DFT results

At the B3LYP level, Sc3CrO6 (space group #148) shows a theoretical smallest direct gap of 5.11 eV.
According to r²SCAN, Tl2SeO4 (space group #62) has an elastic stiffness coefficient c33 of 29.4 GPa, an elastic stiffness coefficient c44 of 6.1 GPa and an elastic stiffness coefficient c66 of 8.8 GPa.
In experiments on PbCuAsS3 (Pmn21), a = 7.636, b = 8.081, c = 8.747 Å (diffraction, on the paper's own axes). According to r²SCAN-L, PbCuAsS3 (space group Pmn21) has a lattice constant a of 7.632 angstrom, a cell length b of 8.150 angstrom and a c-axis length of 8.960 angstrom.
At the PBE0 level, Cr2AlC MAX phase (space group P63/mmc) shows an E_f of 0.12 eV per atom.
In the lab, NaH (Fm-3m) shows a = 4.89 Å (rock salt). At the vdW-DF-cx level, B1 NaH shows a lattice constant a of 4.867 angstrom.
When SrCl2 (Fm-3m) is measured, the zone-centre LO phonon is 243 cm⁻¹ (fluorite). According to B3LYP, fluorite-type SrCl2 (space group #225) has a highest Γ-point phonon frequency including LO-TO splitting of 218 cm-1 and a LO phonon frequency at Γ of 218 cm-1.
Experimentally, NbFe2 (P63/mmc) has a formation enthalpy of -0.141 eV/atom (C14 Laves (MgZn2 type), drop solution calorimetry). According to PBE+D3, hexagonal Laves phase NbFe2 has an E_f of -0.18 eV per atom.
As measured, BiSBr (Pnma) has a smallest direct gap of 2.03 eV (film, photothermal deflection spectroscopy). According to HSE06 with spin-orbit coupling, demicheleite-(Br) (BiSBr) (at the r2SCAN+rVV10 geometry) has a theoretical smallest direct gap of 2.11 eV.